| Crystal | Symmetry | Method | Remark | Volume [Å³/atom] | experiment |
|---|---|---|---|---|---|
| monoclinic strontium metaniobate | C2/m, No. 12 | DFT (r2SCAN) | - | 14.7 | SrNb2O6 (P21/c): volume 13.18 Å³/atom (diffraction) |
| rhombohedral MgTi₂C (magnesium titanium carbide) | R-3m, No. 166 | DFT-PBEsol | - | 15.0 | - |
| cubic BaSrNiSbO₆ | F-43m, No. 216 | TM | - | 12.5 | - |
| orthorhombic Pb₂Sb₂O₄ICl | Amm2, No. 38 | DFT-PBEsol | - | 20.1 | - |
| monoclinic Cd₄Hg₆Se₄TeS₅ | Pm, No. 6 | DFT-PBEsol | - | 27.5 | - |
| monoclinic Ti₄MnCo intermetallic | P2/m, No. 10 | MACE-MPA-0 (machine-learned potential) | - | 14.3 | - |
| WC-type niobium nitride | - | DFT-PBEsol | doubtful: it relaxed to a cell whose proportions differ from the given one's by over 8% | 10.6 | volume 10.44 Å³/atom (diffraction) |
| cubic polonium dioxide | Fm-3m, No. 225 | PET-MAD-S 1.6 (machine-learned potential) | - | 13.6 | volume 14.93 Å³/atom (diffraction) |
| tetragonal Y₄Al₂O (yttrium aluminum oxide) | I4/mmm, No. 139 | DFT-PBEsol | - | 23.3 | - |
| Nb4Ni3Pt | Fmm2 | DFT (r2SCAN) | - | 14.7 | - |
| tetragonal LaNiCuAl₂ intermetallic | P4/nmm, No. 129 | DFT (r2SCAN) | - | 18.2 | - |
| tetragonal HfZr₃Ti₄Pd₄ intermetallic | I4mm, No. 107 | DFT-PBEsol | - | 17.4 | - |
| AlIn4GaSe6 | Cm | PET-OMAD-S+D3(BJ) (machine-learned potential) | - | 25.9 | - |
| tetragonal Ca₃Pd₂ intermetallic | P4/mbm, No. 127 | DFT-PBEsol | - | 24.4 | - |
| TiPt8 | I4/mmm | DFT (r2SCAN) | - | 15.2 | volume 14.96 Å³/atom (diffraction) |
| orthorhombic ZrHf₂S (zirconium hafnium sulfide) | Cmcm, No. 63 | DFT-PBEsol | - | 18.4 | - |